Calculations on trigonal La₃LuO₆ (P3m1, No. 156) with MACE-MPA-0 (machine-learned potential) yield a volume of 15.6 Å³/atom.
With DFT-PBEsol, we obtain for trigonal ordered In₀.₅Al₀.₅N (P3m1, No. 156) a lowest optical phonon at the zone centre (negative if imaginary) of 142.6 cm⁻¹.
Calculations on cubic Pd (Fm-3m, No. 225) with DFT (LDA) yield a density of states within about 0.2 eV of the Fermi level of 2.246 states/eV per atom and a mean Fermi velocity of 2.815 10⁵ m/s.
Calculations on tetragonal LuBi₂O₄Cl (P4/mmm, No. 123) with HSE06@PBE yield a theoretical band gap of 2.50 eV.
With PET-OMat-S (machine-learned potential), we obtain for cubic BaTiPt₄ (F-43m, No. 216) (remark: without LO-TO splitting) a highest zone-center phonon of 205 cm-1.
Experimentally, HfO2 (P21/c) has a volume of 11.53 Å³/atom (diffraction). With DFT-PBEsol, we obtain for polar orthorhombic HfO₂ (Pca2₁, No. 29) a volume of 10.9 Å³/atom.
Calculations on rhombohedral ordered Cd₀.₅Zn₀.₅Se (R3m, No. 160) ((0001) in-plane biaxial strain of +1%) with Stillinger-Weber (force field) yield a volume of 25.4 Å³/atom.
With DFT (LDA), we obtain for TlInAsBr (Fmmm) (on the lattice of TlInAsI) (remark: doubtful) a density of states within about 0.2 eV of the Fermi level of 0.205 states/eV per atom.
Calculations on monoclinic BaFe₂P₂Cl₂ (C2/m, No. 12) with DFT-PBEsol yield a volume of 20.0 Å³/atom.
Calculations on a 2D slab of ordered InSe₀.₅S₀.₅ (uniaxially strained in-plane by +1%, normal to a shortest lattice vector) with PBEsol+D3 yield an ionization potential of 6.14 eV.
In the lab, Na2S (Fm-3m) shows a volume of 23.39 Å³/atom (diffraction). Calculations on hexagonal Na₂S (P6₃/mmc, No. 194) with DFT-r2SCAN yield a volume of 20.1 Å³/atom.
Calculations on Y2PdCdSn4 (P4/mmm) with DFT-PBE yield a density of states within about 0.2 eV of the Fermi level of 0.449 states/eV per atom.